1. trigonal Na2BaO2(0001) surface (space group P-3m1): HSE06, as a correction to r2SCAN+rVV10 (remark: about 0.4 eV more on a face of like energy) ionisation energy calculated with HSE06 3.44 eV, HSE06 electron affinity -0.85 eV
2. cubic Th3(BO3)4 (space group I-43d): DFT-r2SCAN heat of formation -3.07 eV per atom
3. orthorhombic Rb2SnS3 (space group Cmc21): r2SCAN+rVV10 D_calc 3.48 g/cm^3, energy relative to the most stable decomposition products 35 meV/atom, cohesive energy Ec 3.48 eV per atom
4. Lu2SeS2 (space group P3121): r2SCAN+rVV10 modulus of rigidity 32 GPa, modulus of elasticity 85 GPa
5. TeSe3 (space group P3121): DFT-HSE06 computed band-gap energy 1.05 eV
6. monoclinic AgGa11O12F12 (space group C2): r2SCAN+rVV10 computed band-gap energy 1.30 eV
7. monoclinic CuMnS2 (space group C2/m): DFT-r2SCAN net spin moment 1.00 μB/atom
8. monoclinic Sr2ZnTaO5F (space group Pc): r2SCAN+rVV10 heat of formation -3.12 eV per atom
9. rhombohedral Y7Ir6 (space group R-3m), spin-unpolarized: DFT-r2SCAN average volume per atom 20.9 Å3/atom
10. Lu8YAl7O24 (space group P-1), no spin: PBE0 computed band-gap energy 7.92 eV
11. monoclinic YCI (space group C2/m): r2SCAN+D4 net spin moment 0.00 μB/atom
12. ZnGeO3 ilmenite: r2SCAN+rVV10 modulus of rigidity 67 GPa, modulus of elasticity 180 GPa
13. monoclinic Sr2YTaO6 (space group P21/c): DFT-r2SCAN average volume per atom 14.1 Å3/atom; vs experimental value: volume = 14.04 Å³/atom (293 K, diffraction)
14. Ag2CdGeS4 (space group Pmn21), (010) surface: DFT-r2SCAN E_surf 0.21 J/m^2
15. tetragonal ThAgAsO (space group P4/nmm): DFT-r2SCAN net spin moment 0.00 μB/atom
16. hexagonal Li2Ca6NiCu3As6 (space group P-62m): BEEF-vdW heat of formation -0.86 eV per atom